NiCu7In4 [P-3m1], at 4 GPa by r²SCAN -> unit-cell edge length a 4.275 Å, lattice parameter c 10.73 Å, mass density 9.416 g/cm3, average nearest-neighbor distance 2.602 Å, shortest center-to-vertex distance in the Cu coordination polyhedron 2.573 Å, longest Cu–X distance (X = first-shell neighbor) 3.056 Å
Ga2Al2AsP3 [No. 42] by PBEsol+D3(BJ) -> effective mass of electrons 0.34 m0
In-Ag-Bi compound In2Ag3Bi2 [No. 12], on the lattice of In2Ag3Sn2 by GGA-PBE -> average DOS within approximately ±0.2 eV of the Fermi level 0.365 states/eV per atom
cubic lanthanum aluminate [No. 221], -1% biaxial strain in the (111) plane by r²SCAN (remark: without LO-TO splitting) -> ω_max(Γ) 691 cm⁻¹
Ti2CSn MAX phase [P63/mmc], +1.6% biaxial strain in the (0001) plane, other dimensions held by GGA-PBEsol -> lowest zone-centre optic mode frequency (negative when imaginary) 67.79 cm⁻¹
ZrTaGe2 (zirconium tantalum germanide) [No. 123] by PW91 (remark: doubtful: it includes the strain energy of another functional's geometry) -> formation energy -0.32 eV per atom
PbSi2Ge3 [F222] by GGA-PBE -> theoretical energy band gap 0.00 eV
MgZnO2 (magnesium zinc oxide) [No. 156], P3m1 order with 12% unlike pairs by r²SCAN -> theoretical energy band gap 1.76 eV; vs expt.: Mg0.5Zn0.5O (alloy): band gap 4.5 eV (film)
WMoS4 (tungsten molybdenum sulfide) [No. 187] by HSEsol -> theoretical minimum direct band gap 1.969 eV; vs expt.: WMoS4 (alloy, P63/mmc): smallest direct gap 1.92 eV (80 K, reflectance)
strontium lanthanum aluminate [No. 107] by r²SCAN+rVV10 -> formation energy -3.57 eV per atom
In4Ga3As7 [R3m], -2% biaxial strain in the (0001) plane by SevenNet-l3i5+D3(BJ) (machine-learned potential) -> atomic volume 25.5 A^3/atom
ZrMo2N3 [P6322], -2.4% biaxial strain in the (11-20) plane by PET-OMat-S (machine-learned potential) -> atomic volume 10.6 A^3/atom
alpha-ferric oxide [No. 167], spins ferromagnetic by LAK -> highest spin magnetic moment among all atomic sites 4.210 μB; vs expt.: Fe2O3 (α, corundum, R-3c): ordered moment 5 μB (for Fe, approximate, neutron diffraction)
zircon thorium germanate, -2% uniaxial strain along [100] by r²SCAN+rVV10 -> E_strain 4.880 meV atom⁻¹, axial stress under uniaxial loading (tensile positive) -5.556 GPa
Si2CGe [No. 6], +1.6% uniaxial strain along [001] by PET-OMat-S (machine-learned potential) -> atomic volume 15.8 A^3/atom
GeSi5N8 [No. 6] by HSE06@PBE -> theoretical energy band gap 5.60 eV